HfNiGeSi (space group P21/m) | PET-OMat-S (machine-learned potential) (remark: without LO-TO splitting) | highest-frequency Γ mode without LO–TO splitting: 344 cm^-1
MgZn3O4 (space group Cm), (010) surface, 4.9 Å film | r2SCAN meta-GGA | theoretical direct gap E$_g$,dir: 2.296 eV; vs experiment: Mg0.25Zn0.75O (alloy, wurtzite, P63mc): band gap 3.8 eV (film, 300 K, optical absorption)
monoclinic Bi$_2$S$_2$Sb$_2$Se$_3$Te (space group Pm) | PET-MAD-S 1.6+D3(BJ) (machine-learned potential) | incompressibility: 34 GPa
orthorhombic thorium diantimonide (space group Cmme), neutral vacancy on the antimony sublattice (5-fold site), 24-atom simulation cell, +1.5% equibiaxial strain parallel to (110) | GGA-PBEsol | D(E) averaged from about 0.4 eV below to about 0.4 eV above E$_F$: 0.459 states/eV per atom
tetragonal AgNaO(110) (space group I4/mmm), 19.9 Å slab | PBE+D3 | valence band maximum below the vacuum level: 3.80 eV
orthorhombic dicobalt phosphide(001) (space group Pnma), 13.1 Å slab | PBE+rVV10L (remark: doubtful: it includes the strain energy of another functional's geometry) | surface energy per unit area: 2.36 J/m²
hexagonal MoS$_4$Sn (space group P-6m2) | DFT-LDA | theoretical HOMO-LUMO gap: 0.027 eV
rhombohedral cadmium tin arsenide(11-20) (space group R-3m), 4.0 Å slab | DFT-LDA | valence band maximum below the vacuum level: 5.18 eV